Within r2SCAN, ordered MoAs0.5P0.5 (P-6m2) (constrained to the Ta2AsP lattice) is found to have an electronic DOS in a window of about ±0.2 eV centered on the Fermi energy of 0.465 states/eV per atom, a ⟨v_F⟩ of 5.354 10⁵ m/s, a ħω_p (directional average) of 4.891 eV, an in-plane Drude plasma frequency of 4.495 eV, a Drude ħω_p (c-axis component) of 5.599 eV and a product of resistivity and electron mean free path, averaged over directions of 12.28 10⁻¹⁶ Ω m².
inverse perovskite La3InN was studied in PBEsol, where its electronic DOS in a window of about ±0.2 eV centered on the Fermi energy equals 0.503 states/eV per atom, its shear modulus (VRH average) equals 45.36 GPa, its E_VRH equals 112.4 GPa, its elastic tensor component C11 equals 142.4 GPa, its elastic tensor component C12 equals 36.65 GPa and its elastic tensor component C44 equals 40.93 GPa.
B2 IrAl (Pm-3m) (at 10 GPa) was studied in LDA (remark: doubtful), where its electronic DOS in a window of about ±0.2 eV centered on the Fermi energy equals 0.247 states/eV per atom.
Within r2SCAN, AlB2-type ZrB2 is found to have an electronic DOS in a window of about ±0.2 eV centered on the Fermi energy of 0.100 states/eV per atom, a ħω_p (directional average) of 4.513 eV, an in-plane Drude plasma frequency of 4.568 eV, a Drude ħω_p (c-axis component) of 4.401 eV, a product of resistivity and electron mean free path, averaged over directions of 23.13 10⁻¹⁶ Ω m² and a product of resistivity and electron mean free path in the ab plane of 22.52 10⁻¹⁶ Ω m².
Within r2SCAN, RuCuAl4 (I422) is found to have an electronic DOS in a window of about ±0.2 eV centered on the Fermi energy of 0.459 states/eV per atom, a ħω_p (directional average) of 5.921 eV, an in-plane Drude plasma frequency of 6.579 eV, a Drude ħω_p (c-axis component) of 4.312 eV, a product of resistivity and electron mean free path, averaged over directions of 9.664 10⁻¹⁶ Ω m² and a product of resistivity and electron mean free path in the ab plane of 7.897 10⁻¹⁶ Ω m².
fluorite-type NiSi2 (external pressure of 6 GPa) was studied in PBEsol, where its electronic DOS in a window of about ±0.2 eV centered on the Fermi energy equals 0.290 states/eV per atom, its ⟨v_F⟩ equals 6.350 10⁵ m/s, its ħω_p (directional average) equals 5.381 eV and its product of resistivity and electron mean free path, averaged over directions equals 13.28 10⁻¹⁶ Ω m². In experiments on NiSi2 (Fm-3m) at ambient pressure, the plasma energy is 4.6 eV.
L12 Au3Ag (Pm-3m) was studied in LDA (remark: doubtful), where its electronic DOS in a window of about ±0.2 eV centered on the Fermi energy equals 0.326 states/eV per atom.
Within r2SCAN, B1 ScP (external pressure of 16 GPa) is found to have an electronic DOS in a window of about ±0.2 eV centered on the Fermi energy of 0.110 states/eV per atom, a ħω_p (directional average) of 3.454 eV and a product of resistivity and electron mean free path, averaged over directions of 34.44 10⁻¹⁶ Ω m².
Within PBE, NiZn3 (P4/mmm) (constrained to the NiCu3 lattice) is found to have an electronic DOS in a window of about ±0.2 eV centered on the Fermi energy of 0.380 states/eV per atom.
Within r2SCAN, TaGe (P63/mmc) is found to have an electronic DOS in a window of about ±0.2 eV centered on the Fermi energy of 0.839 states/eV per atom, a ⟨v_F⟩ of 4.052 10⁵ m/s, a ħω_p (directional average) of 4.740 eV, an in-plane Drude plasma frequency of 4.135 eV, a Drude ħω_p (c-axis component) of 5.762 eV and a product of resistivity and electron mean free path, averaged over directions of 11.46 10⁻¹⁶ Ω m².
W5Ti3 (R32) (constrained to the W5Mo3 lattice) was studied in PBEsol, where its electronic DOS in a window of about ±0.2 eV centered on the Fermi energy equals 1.126 states/eV per atom.
Within r2SCAN, AuCd-type MoPt (+0.75% (010) biaxial strain) is found to have an electronic DOS in a window of about ±0.2 eV centered on the Fermi energy of 0.621 states/eV per atom, a ⟨v_F⟩ of 4.240 10⁵ m/s, a ħω_p (directional average) of 5.287 eV, a product of resistivity and electron mean free path, averaged over directions of 9.959 10⁻¹⁶ Ω m², an E(ε) − E(0) of 3.302 meV atom⁻¹ and an average in-plane stress (tensile positive) of 4.647 GPa.
YGa2 (P6/mmm) was studied in optB86b-vdW, where its electronic DOS in a window of about ±0.2 eV centered on the Fermi energy equals 0.409 states/eV per atom and its ⟨v_F⟩ equals 6.386 10⁵ m/s.
Within PBEsol, V (Im-3m) (at 12 GPa) is found to have an electronic DOS in a window of about ±0.2 eV centered on the Fermi energy of 1.643 states/eV per atom, a ⟨v_F⟩ of 4.314 10⁵ m/s, a shear modulus (VRH average) of 37.62 GPa, an E_VRH of 107.3 GPa, an elastic tensor component C11 of 351.0 GPa and an elastic tensor component C12 of 186.5 GPa. In the lab, V (A2, Im-3m) at ambient pressure shows a Young's modulus of 127.6 GPa. In the lab, V (Im-3m) at ambient pressure shows a C11 of 228 GPa (single crystal) and a C12 of 119 GPa (single crystal, 300 K). In the lab, V (bcc, Im-3m) at ambient pressure shows a shear modulus of 46.6 GPa.
Within PBE, RuRhAgCu (F-43m) (constrained to the RuRhAgAl lattice) is found to have an electronic DOS in a window of about ±0.2 eV centered on the Fermi energy of 1.396 states/eV per atom, a ⟨v_F⟩ of 2.351 10⁵ m/s, a degree of spin polarisation around E_F of 28.05 % and a largest on-site spin moment of 0.941 μ_B.
Within PBEsol, delafossite PtCoO2 (remark: doubtful) is found to have an electronic DOS in a window of about ±0.2 eV centered on the Fermi energy of 0.150 states/eV per atom and a ⟨v_F⟩ of 6.780 10⁵ m/s.